DFT results

crystal, space group, case, measured, functional, result
K2CuVTe4, "Fddd, No. 70", -, -, DFT (r2SCAN), calculated minimum direct band gap 0.88 eV
Sr3CaV12O32, C2/m, -, -, r²SCAN+U, incompressibility 63 GPa
AgBi11In20Se48, "P1, No. 1", -, -, hybrid DFT (HSE06), calculated band gap 1.84 eV
Mo3S4, R-3, -, density 5.2 g/cm³ (X-ray density from lattice parameters), DFT (r2SCAN), mass density 5.11 g/cm^3; energy above the lowest-energy combination of other phases 51 meV/atom; cohesive energy 4.89 eV per atom; density of states at the Fermi level 0.57 per eV per atom
tetragonal LaVO4, I41/amd, -, -, G0W0 from r²SCAN (with r²SCAN's spin-orbit coupling added), calculated smallest direct gap from G0W0 with spin-orbit coupling 5.26 eV; calculated difference between the direct and fundamental band gaps (G0W0+SOC) 0.05 eV
CaRh3Si2, P6/mmm, -, -, DFT (r2SCAN), ΔHf -0.96 eV per atom
NaGdTiO4, Pbcm, -, -, DFT (r2SCAN), atomic volume 12.6 Å³/atom
Ta2W2O11, "R-3m, No. 166", manganese atom occupying a tantalum lattice site, -, "r²SCAN+rVV10, against HSE06's band edges", donor level below the CBM 3.45 eV; defect acceptor level above the valence band edge 0.93 eV; ionisation energy of the defect's deepest level with respect to the closer band edge 1.09 eV
rock-salt AgF, Fm-3m, -, volume 14.89 Å³/atom (diffraction), DFT (r2SCAN), atomic volume 14.9 Å³/atom
WC-type niobium(III) nitride, "P-6m2, No. 187", oxygen dissolved at low concentration, -, DFT (r2SCAN), enthalpy of solution of O substituting for N -3.50 eV; heat of solution of oxygen on the nitrogen sublattice at the solubility limit 0.48 eV; misfit volume of substitutional oxygen on the nitrogen sublattice 0.5 Å^3
Hf2CuN(150), "Cmcm, No. 63", -, -, DFT (PBEsol), work function 3.51 eV
BaGaF5, "P2_12_12_1, No. 19", start: r²SCAN, -, G0W0 from r²SCAN, "smallest direct quasiparticle gap from G0W0 on top of r2SCAN 10.81 eV; ΔEg (direct minus fundamental, G0W0 from r²SCAN) 0.00 eV"
BiAuO2(11-20), "P6_3/mmc, No. 194", -, -, DFT (r2SCAN), ionization potential 4.25 eV
Ru2B3, "P6_3/mmc, No. 194", -, -, DFT-LDA, modulus of elasticity in shear 197 GPa; Young's modulus 495 GPa
AuMo6Se8, R-3, -, -, DFT (r2SCAN), net spin moment 0.00 μB per atom
CuZn2InS4, Pmn21, -, -, DFT (r2SCAN), electronic contribution to the dielectric constant from r2SCAN 6.46